Simulation summary

2H-MoTe$_2$, uniaxial strain ε = -1% along [1$\bar{1}$00]
functional: HSE06
calculated direct gap E$_g$,dir: 1.444 eV
observed: unstrained MoTe2 (P63/mmc): smallest direct gap = 1.03 eV (room-temperature photoluminescence)

NbV2Pd3 [P4/mmm]
functional: r2SCAN
phonon-limited basal-plane resistivity at room temperature: 22.85 uOhm cm
c-axis electron-phonon resistivity at room temperature: 20.87 uOhm cm
EPC constant λ: 0.598
conduction-electron mean free path at room temperature: 4.155 nm

monoclinic SSnTe [C2/m], (100)-plane biaxial strain: +1.6%, cell clamped out of plane
functional: rVV10
remark: without LO-TO splitting
highest phonon wavenumber at q = 0 (without LO–TO splitting): 245 1/cm

wurtzite BP [P63mc], +2.25% biaxial strain in the (11-20) plane, other dimensions held
functional: WC
wavenumber of the lowest-lying optical phonon at the Brillouin zone centre (negative if imaginary): 210.0 1/cm